{"compound": "ferroelectric lithium niobate", "space_group": "R3c, #161", "system": "initial space group R3c", "method": "WC", "remark": "doubtful: it includes the strain energy of another functional's geometry", "energy relative to the R-3 phase [meV per atom]": -21.58}
{"compound": "antifluorite Li2S", "space_group": "Fm-3m", "system": "+1.2% biaxial strain in the (110) plane", "method": "PBE", "E_strained − E_unstrained [meV per atom]": 1.087, "average of the two in-plane principal stresses (tension taken as positive) [GPa]": 1.096}
{"compound": "ordered GeS0.25Se0.75", "space_group": "Pm, #6", "method": "HSE06", "theoretical direct gap Eg,dir [eV]": 1.585}
{"compound": "PtGa", "space_group": "P4/mmm", "method": "PW91", "theoretical band gap [eV]": 0.00, "experiment": "PtGa (B20, P213): band gap = 0 eV (a metal, no gap)"}
{"compound": "Ge2SiN4", "space_group": "Imma", "system": "started as Imma (form 1)", "method": "PBEsol", "volume [Å³ per atom]": 9.4}
{"compound": "CoPtNi2Si4", "space_group": "Pm, #6", "method": "GFN1-xTB (tight binding)", "remark": "doubtful: it relaxed to a cell whose proportions differ from the given one's by over 8%; without LO-TO splitting", "highest Γ-point phonon frequency [cm-1]": 378}
{"compound": "Hf4CdSnC2", "space_group": "P-6m2", "method": "PBE", "volume [Å³ per atom]": 17.7}
{"compound": "CaAl2ZrO6", "space_group": "Imm2, #44", "method": "LDA", "remark": "doubtful: it includes the strain energy of another functional's geometry", "formation enthalpy [eV per atom]": -3.63}
{"compound": "InGa2AlSe4", "space_group": "P3m1, #156", "method": "PBE+D3(BJ)", "CBM effective mass [m₀]": 0.12}
{"compound": "PtS (platinum(II) sulfide)", "space_group": "P4_2/mmc, #131", "system": "[110], [001] shear strain component = +5.4%", "method": "GFN1-xTB (tight binding)", "remark": "doubtful: it relaxed to a cell whose proportions differ from the given one's by over 8%", "softest optical mode frequency at q = 0 (negative if unstable) [cm-1]": 75.48}
{"compound": "anti-CdI2-type Ti2O", "space_group": "P-3m1", "system": "-4.5% biaxial strain in the (0001) plane, other dimensions held", "method": "SCAN", "electronic DOS in a window of about ±0.2 eV centered on the Fermi energy [states/eV per atom]": 0.316}
{"compound": "Cs2NaYCl6 (cesium sodium yttrium chloride)", "space_group": "Fm-3m, #225", "method": "PET-OMAD-S+D3(BJ) (machine-learned potential)", "volume [Å³ per atom]": 28.8, "experiment": "volume = 30.97 Å³/atom (diffraction)"}
{"compound": "Li2SrTa2Te7", "space_group": "I4/mmm, #139", "method": "PBEsol", "volume [Å³ per atom]": 27.2}
{"compound": "PbAl7", "space_group": "R-3m, #166", "method": "PET-MAD-S 1.6 (machine-learned potential)", "formation enthalpy [eV per atom]": 0.17}
{"compound": "PtCo2Pd5", "space_group": "Pm, #6", "method": "EAM (force field)", "volume [Å³ per atom]": 13.9}
{"compound": "AlBN2", "space_group": "P3m1, #156", "system": "-1.5% equibiaxial strain in (0001)", "method": "r2SCAN", "mh* (harmonic average over directions) [m₀]": 0.984, "E_strained − E_unstrained [meV per atom]": 7.429, "average of the two in-plane principal stresses (tension taken as positive) [GPa]": -10.01}